Calculated properties

Crystal & Space group & Case & Theory & Result & lab value \\
\hline
CdPb$_3$S$_2$Se$_2$ & R3m, no. 160 & biaxially strained by -2.25% in the (11$\bar{2}$0) plane, cell otherwise fixed & HSE06 & calculated smallest direct gap 0.889 eV; energy relative to the unstrained cell 11.97 meV/atom; mean in-plane stress, positive in tension -3.316 GPa & - \\
Zn$_4$Mg$_2$Se$_5$S & P1, no. 1 & - & r²SCANh & calculated smallest direct gap 2.777 eV & - \\
C$_6$H$_6$N$_2$O$_2$ & Pna2$_1$, no. 33 & external pressure of 4 GPa & DSH & calculated smallest direct gap 5.285 eV & - \\
Be$_3$MgPo$_4$ & P$\bar{4}$3m, no. 215 & - & r²SCAN & calculated smallest direct gap 1.745 eV & - \\
C18H10Te2 & P21/c & - & DD-PBE0 & calculated smallest direct gap 3.435 eV & - \\
CuCd2AlTe4 & I-42m & - & LDA & calculated smallest direct gap 0.686 eV & - \\
C12H14Ru & P212121 & at 1.5 GPa & HISS & calculated smallest direct gap 4.383 eV & - \\
21H-SiC & P3m1 & +1% biaxial strain in the (0001) plane & DD-r²SCANH & calculated smallest direct gap 4.062 eV & unstrained SiC (3C, F-43m): smallest direct gap = 6.0 eV (298 K) \\
La4PdO7 & C2/m & -1% uniaxial strain along [001] & r²SCAN & calculated smallest direct gap 1.132 eV & - \\
Tl$_2$PbSe$_2$O$_8$ & R$\bar{3}$m, no. 166 & - & DD-r²SCANH & calculated smallest direct gap 6.310 eV & - \\
Xe & Im$\bar{3}$m, no. 229 & shear strain of +2.4% between the [001] and [110] directions & DSH & calculated smallest direct gap 10.26 eV & unstrained Xe (solid, Fm-3m): band gap = 9.33 eV \\
RbTe & Pbam, no. 55 & - & HSE06 & calculated smallest direct gap 1.724 eV & - \\
BaSb$_3$ & P2$_1$/c, no. 14 & - & revPBE0 & calculated smallest direct gap 1.737 eV; median energy of the optical transitions 3.453 eV & - \\
ordered In$_{0.25}$Ga$_{0.375}$Al$_{0.375}$As & P3m1, no. 156 & - & TASK & calculated smallest direct gap 1.318 eV & - \\
KCsNH$_5$ & Cm, no. 8 & - & SCAN & calculated smallest direct gap 3.715 eV & - \\
BiSbSe3 & P21/m & - & AM05 & calculated smallest direct gap 0.594 eV & - \\
Hg2TeS & P1 & - & PBEsol & calculated smallest direct gap 0.700 eV & - \\
TaKO$_3$ & Pm$\bar{3}$m, no. 221 & biaxial ε$_∥$ = -2%, (110) plane & DD-PBE0 & calculated smallest direct gap 4.215 eV & unstrained TaKO3 (Pm-3m): smallest direct gap = 4.15 eV (295 K, spectroscopic ellipsometry) \\
ordered Ga$_{0.125}$Al$_{0.875}$P$_{0.25}$As$_{0.75}$ & Pm, no. 6 & biaxially strained by +2% in the (100) plane, cell otherwise fixed & M06-2X & calculated smallest direct gap 4.126 eV & - \\
GaHgCl$_4$ & P$\bar{1}$, no. 2 & external pressure of 4 GPa & GW (G0W0@r²SCAN) & calculated smallest direct gap 4.879 eV & - \\
Os2Sb2TeS & P-1 & - & HSE06 & calculated smallest direct gap 1.508 eV & - \\
AlGa$_4$CuTe$_8$ & P$\bar{4}$2m, no. 111 & - & GW (G0W0@PBEsol) & calculated smallest direct gap 0.688 eV & - \\
In$_2$Si$_2$O$_7$ & C2/m, no. 12 & external pressure of 3 GPa & r²SCAN0 & calculated smallest direct gap 6.114 eV & - \\
CdPb$_4$Te$_5$ & C2/m, no. 12 & - & r²SCANh & calculated smallest direct gap 1.646 eV & - \\